Simulation summary

At the r²SCAN level, trigonal NbMoN$_2$ (P$\bar{3}$m1) shows a density of states within about 0.2 eV of the Fermi level of 0.394 states/eV per atom and a mean Fermi velocity of 6.050 10⁵ m/s.

At the r²SCAN level, rhombohedral Ag$_2$O (R$\bar{3}$m) shows a volume of 14.3 Å³ per atom. In experiments on Ag2O (Pn-3m), the volume is 17.98 Å³/atom (diffraction).

According to r²SCAN, tetragonal ZnGa$_2$GeO$_6$ (P4/mmm) has a volume of 10.7 Å³ per atom.

According to PET-OMat-S (machine-learned potential), LiAgScAlS4 (I-4) has a formation energy of -1.20 eV per atom.

At the evGW@r2SCAN level, monoclinic SnGeSSe (Pm) (shear strain of +2.25% between the [100] and [001] directions) shows a calculated smallest direct gap of 1.045 eV.

According to r2SCAN-L, rhombohedral BaSrRhPb (R3m) (remark: doubtful) has a mean Fermi velocity of 2.984 10⁵ m/s.

At the OFR2 level, rhombohedral Y$_3$C (R$\bar{3}$m) (at 0.5 gigapascals) shows a density of states within about 0.2 eV of the Fermi level of 1.110 states/eV per atom and a mean Fermi velocity of 1.802 10⁵ m/s.

At the TASK level, monoclinic ScGaAl$_2$N$_4$ (C2/m) shows an electron effective mass of 0.53 electron masses.

At the r²SCAN level, trigonal Mn$_3$NbZn$_8$ (P3m1) (at 10 gigapascals) shows a calculated band gap of 0.00 eV.

At the BEEF-vdW level, PbIn2O4 (Fd-3m) (remark: without LO-TO splitting) shows a highest zone-center phonon of 533 cm⁻¹.

According to LDA, trigonal BaSrZn$_2$Sn$_2$ (P$\bar{3}$m1) has a density of states within about 0.2 eV of the Fermi level of 0.264 states/eV per atom.

According to PBEsol, ScSeTe (P-1) has a bulk modulus of 47 GPa.

At the r²SCAN level, hexagonal VGe$_2$ (P6$_2$22) shows a density of states within about 0.2 eV of the Fermi level of 0.595 states/eV per atom and an energy relative to the MoSi2 type structure of -47.29 meV/atom.

At the PBEsol level, cubic MnCo$_7$ (Fm$\bar{3}$m) (remark: doubtful) shows a magnetic moment of 1.62 μB per atom.

At the PBEsol level, FeGa6Ge2 (P-62m) shows a bulk modulus of 84 GPa.

At the WC level, cubic BaCa$_3$O$_4$ (Pm$\bar{3}$m) shows a shear modulus (Hill average) of 60.30 GPa, a Young's modulus (Hill average) of 150.4 GPa, an elastic constant C11 of 188.4 GPa, an elastic constant C12 of 54.54 GPa and an elastic constant C44 of 56.24 GPa.

At the HSE06+D3 level, rhombohedral C$_5$N$_4$ (R3c) (ε$_{biax}$ = +2% in the (11$\bar{2}$0) plane) shows an onset of strong absorption (10 per μm) of 7.960 eV, a reflectance at 589 nm of 5.223 %, a refractive index at 589 nm of 1.593, an extinction coefficient at 589 nm of 0.000, a refractive index at 193 nm of 1.862 and an extinction coefficient at 193 nm of 0.000.

According to MACE-MPA-0 (machine-learned potential), tetragonal LaNb$_2$Si$_2$C (P4/mmm) (remark: without LO-TO splitting) has a highest zone-center phonon of 459 cm⁻¹.

At the PBEsol level, LuOF (R-3m) (on the lattice of DyOF) shows a shear modulus (Hill average) of 55.29 GPa, a Young's modulus (Hill average) of 141.8 GPa, an elastic constant C11 of 200.9 GPa, an elastic constant C12 of 78.01 GPa and an elastic constant C13 of 75.38 GPa.

According to HSE06+BSE, triclinic C$_8$H$_6$Br$_4$ (P$\bar{1}$) has a binding energy of the lowest direct exciton of 1.432 eV, an energy of the lowest bright exciton of 2.818 eV and a refractive index at 589 nm with excitons of 1.980.

According to LDA, TaSn3Se8 (P2/m) (remark: doubtful: it includes the strain energy of another functional's geometry) has a formation energy of -0.44 eV per atom.

At the PBEsol level, tetragonal CuMo$_8$ (I4/mmm) (+1.5% [110] uniaxial strain) shows a density of states within about 0.2 eV of the Fermi level of 0.781 states/eV per atom, an energy relative to the unstrained cell of 2.271 meV/atom and a uniaxial stress, positive in tension of 3.335 GPa.

At the PET-OMAD-S+D3(BJ) (machine-learned potential) level, C3Cl6 (P-1) shows a volume of 20.9 Å³ per atom.

According to LDA, rhombohedral NbCo$_3$NiAg (R3m) (at 6 gigapascals) has a density of states within about 0.2 eV of the Fermi level of 1.179 states/eV per atom, a spin polarisation near the Fermi level of -43.31 % and a largest spin moment on one atom of 0.764 μB.